Benchmark for rhombohedral NdOF

Lattice constant a. Calculations give 3.911 Å with PBEsol. Measurements give 3.953 Å (β, rhombohedral), 3.95 Å (diffraction) and 3.955 Å (powder X-ray diffraction).

Volume. Calculations give 14.34 Å³/atom with PBEsol, 14.95 Å³/atom with rev-vdW-DF2, 14.88 Å³/atom with vdW-DF3-opt2, 15.22 Å³/atom with CHGNet 0.3.0 (machine-learned potential), 15.41 Å³/atom with MACE-MPA-0 (machine-learned potential), 14.92 Å³/atom with optB86b-vdW, 14.93 Å³/atom with r2SCAN, 14.93 Å³/atom with CHGNet 0.3.0+D3(BJ) (machine-learned potential), 14.93 Å³/atom with PET-OMat-S+D3(BJ) (machine-learned potential), 15.29 Å³/atom with PBE and 14.8 Å³/atom with r2SCAN+rVV10. Measurements give 14.74 Å³/atom (diffraction).